Simulation summary

Ag4NiF7 [No. 2] by r²SCAN+U -> V/N 13.4 A^3/atom
Cs2CuBr3 [No. 15] by r²SCAN+rVV10 -> V/N 35.8 A^3/atom
Cs6K3AlSb4 [No. 194] by r²SCAN+rVV10 -> V/N 42.5 A^3/atom; vs lab value: volume 43.50 Å³/atom (diffraction)
Ca2Ru2Ga2C [No. 12] by DFT (r2SCAN) -> V/N 18.4 A^3/atom